Computed values

crystal; symmetry; expt.; functional; result
Zn3IrSn8; Pm-3m; -; r2SCAN meta-GGA; electronic density of states near the Fermi level (within about 0.4 eV) 0.488 states/eV per atom
BaO3Sn; No. 148; BaO3Sn (Pm-3m): volume = 13.87 Å³/atom (diffraction); SCAN+rVV10; average volume per atom 16.0 A^3/atom